Calculated properties

In experiments on HfO2 (P21/c), the shear modulus is 109.2 GPa (powder, sonic resonance at room temperature). In experiments on HfO2 (monoclinic, P21/c), the Young's modulus is 240 GPa (298 K). Within rVV10+U, c-hafnium dioxide is found to have a Hill shear modulus of 108.9 GPa, a Young's modulus (Voigt–Reuss–Hill average) of 284.7 GPa, a C11 of 541.8 GPa, a C12 of 98.52 GPa and a C44 of 64.73 GPa.
Within HSE06, Ni2PtIrW2 in P4mm, no. 99 is found to have a Hill shear modulus of 116.0 GPa, a Young's modulus (Voigt–Reuss–Hill average) of 306.0 GPa, a C11 of 488.8 GPa, a C12 of 157.7 GPa, a C13 of 212.9 GPa and a C33 of 384.9 GPa.